Simulation summary

| Compound | Space group | Method | Average volume per atom [Å3/atom] | experiment |
|---|---|---|---|---|
| Mn₃Cs₂S₄ | Ibam, #72 | r²SCAN | 27 | volume = 26.86 Å³/atom (diffraction) |
| TaFeBa₄O₈ | Cmmm, #65 | r2SCAN+U | 16 | - |
| half-Heusler NiMnSb | F-43m, #216 | r²SCAN | 17 | volume = 17.29 Å³/atom (diffraction) |
| Ni₄MgY | F-43m, #216 | r²SCAN | 14 | - |
| K2Pb(OH)6 | R-3 | r2SCAN+rVV10 | 11 | - |
| AlMgLiH₆ | P321, #150 | r2SCANh | 9 | - |
| pyrochlore Zr₂Bi₂O₇ | - | HSE06 | 14 | - |
| AlCdAsSe | R3m, #160 | r²SCAN | 25 | - |
| Ba₃SiI₂ | Fddd, #70 | r2SCAN+rVV10 | 43 | volume = 43.50 Å³/atom (diffraction) |
| Co₂₃Zr₆ | Fm-3m, #225 | r²SCAN | 13 | volume = 13.17 Å³/atom (diffraction) |
| Co3(AsO4)2 | P21/c | r2SCAN+U | 11 | - |
| SnCuDy | P6₃mc, #186 | r²SCAN | 21 | - |
| LaBaF₅ | P4/nmm, #129 | r²SCAN | 16 | - |
| MnWO4 | P2/c | HSE06 | 12 | volume = 11.58 Å³/atom (diffraction) |
| Pd4Se | P-421c | r²SCAN | 16 | - |
| CuSiO₃ | Pmma, #51 | r2SCAN+U+rVV10 | 11 | CuSiO3 (R-3): volume = 15.50 Å³/atom (diffraction) |